Crystal, Space group, System, experimental value, Method, Remark, Result
monoclinic Ni2CuAl3, Pm, "biaxial ε∥ = +0.75%, (100) plane", -, DFT (PBEsol), -, longest Cu bond length in the first coordination shell 2.810 angstrom; strain along the (100) plane normal -0.986 %
monoclinic Si4CGe3, Pm, +1.2% [001] uniaxial strain, -, PET-MAD-S 1.6 (machine-learned potential), -, E(ε) − E(0) 1.770 meV per atom; σ_uniaxial (tensile > 0) 2.503 GPa
rhombohedral Ga6PAs4Sb, R3, -, -, DFT (PBE), -, V/N 24.1 Å3/atom
orthorhombic Pb2Zn2SeTe3, Pmmm, fixed Pb2Sn2SeTe3 cell, -, r2SCAN meta-GGA, -, calculated Eg 0.00 eV
cubic PbSnO3, Pm-3m, fixed PbTiO3 cell, "unstrained PbSnO3 (Fd-3m): band gap 2.8 eV (powder, UV-vis diffuse reflectance)", GW (G₀W₀@PBE), -, calculated Eg 3.98 eV
orthorhombic TiWSi4, Cmmm, -, -, MACE-MPA-0 (machine-learned potential), -, compression modulus 212 GPa
tetragonal Ho7Co4InGe12, P4/m, -, "volume 18.57 Å³/atom (293 K, diffraction)", DFT (PBE), -, V/N 18.7 Å3/atom
rhombohedral InAlO3, R32, +1.5% [0001] uniaxial strain, -, DFT (PBEsol), -, static k value 13.1
hexagonal MoReS4, P-6m2, -, -, DFT-LDA, doubtful: it includes the strain energy of another functional's geometry, heat of formation -0.76 eV/atom
CaLaPd4Ge4, C2/m, +3% uniaxial strain along [010], -, DFT (PBEsol), -, cell parameter a 10.79 angstrom; length of lattice vector b 4.466 angstrom; c-axis length 8.615 angstrom; volumetric mass density 7.813 g/cc; average nearest-neighbor distance 2.616 angstrom; shortest Ge–neighbor distance in the first coordination shell 2.447 angstrom
Pb2SSe, -, "sheet, +0.5% biaxial strain in its plane", -, HSE06 hybrid DFT, -, calculated Eg 1.84 eV
trigonal YSc2N3, P-3m1, +1.6% [1-100] uniaxial strain, -, DFT (PBE), -, lowest zone-center optical phonon frequency (negative if imaginary) 138.1 cm-1
monoclinic GeSnO4, P2_1/c, "biaxial ε∥ = +0.8%, (001) plane", -, DFT (PBE), -, E(ε) − E(0) 1.273 meV per atom; average in-plane stress (tensile positive) 2.251 GPa
trigonal Co5PdNi4, P3m1, -, -, DFT (PBEsol), -, cell parameter a 2.503 angstrom; c-axis length 20.09 angstrom; volumetric mass density 9.688 g/cc; average nearest-neighbor distance 2.433 angstrom
orthorhombic CsHgSbSe3, Cmc2_1, -, -, DFT-LDA, -, hole effective mass (harmonic mean over directions) 0.444 m_e
orthorhombic MnFePd3Ni3, Amm2, "biaxial ε∥ = +3%, (001) plane", -, r2SCAN meta-GGA, -, calculated Eg 0.00 eV
LiAl2, Fm-3m, -, -, MS2, -, V/N 17.4 Å3/atom
tetragonal Sr2CdAlBi4, I-4m2, fixed Sr2CdInBi4 cell, -, DFT (PBEsol), -, DOS within ~0.2 eV of EF 0.272 states/eV per atom
orthorhombic RhIrO4, Cmmm, +1.6% [001] uniaxial strain, -, DFT (PBEsol), -, V/N 10.4 Å3/atom
SnCdSe2, R3m, -, -, SevenNet-0 (machine-learned potential), -, V/N 33.6 Å3/atom
cubic CaCl2, Fm-3m, "[110], [001] shear strain component = +1.12%", -, DFT (PBEsol), without LO-TO splitting, maximum zone-center phonon frequency (no LO-TO splitting) 195 cm-1
tetragonal Mn3Co, P4/mmm, -, -, LDA (VWN), doubtful, DOS within ~0.2 eV of EF 1.233 states/eV per atom; mean magnitude of the group velocity on the Fermi surface 1.923 10⁵ m/s; spin polarization around the Fermi energy 71.27 %; maximum site-projected spin moment 2.523 Bohr magnetons
NiPtAg2Co4, P4/mmm, -, -, DFT (PBE), doubtful: it includes the strain energy of another functional's geometry, heat of formation 0.36 eV/atom
tetragonal Y2Sc2InN5, I4/mmm, "biaxial ε∥ = -2.4%, (001) plane", -, DFT (PBEsol), -, V/N 12.4 Å3/atom
cubic CuAlCr4S8, F-43m, "biaxial ε∥ = +1%, (111) plane", -, DFT (PBE), -, magnetic moment per atom 0.85 Bohr magnetons per atom
trigonal Cd2AsCl, P3m1, "biaxially strained by +2% in the (0001) plane, cell otherwise fixed", -, PET-OMat-S (machine-learned potential), -, E(ε) − E(0) 6.597 meV per atom; average in-plane stress (tensile positive) 1.585 GPa
CdSiO3, R32, -, "CdSiO3 (P21/c): volume 12.62 Å³/atom (293 K, diffraction)", DFT (PBE), -, V/N 10.6 Å3/atom
orthorhombic BaPbTi2O6, Pmm2, -, -, HSE06 hybrid DFT, -, calculated direct band gap 3.486 eV
trigonal Hf2ZrNbSe8, P-3m1, fixed Hf2ZrNbS8 cell, -, DFT (PBE), -, DOS within ~0.4 eV of EF 0.285 states/eV per atom
Bi-IV, Cmce, "biaxial ε∥ = -1.5%, (100) plane", "Bi (Cmce): a = 4.53, c = 4.87 Å (film, 1 layer, 295 K, STM, on the paper's own axes); unstrained Bi (phase not stated): density 9.8 g/cm³ (solid phase)", DFT (PBEsol), -, cell parameter a 11.44 angstrom; length of lattice vector b 6.514 angstrom; c-axis length 6.522 angstrom; volumetric mass density 11.42 g/cc; average nearest-neighbor distance 3.293 angstrom; shortest Bi–neighbor distance in the first coordination shell 3.241 angstrom
rhombohedral PdNiSi4, R-3m, -, -, MACE-MPA-0 (machine-learned potential), -, V/N 14.9 Å3/atom
monoclinic Ge8S3Se3Te2, Pm, -, -, revTPSS, doubtful: it includes the strain energy of another functional's geometry, heat of formation -0.21 eV/atom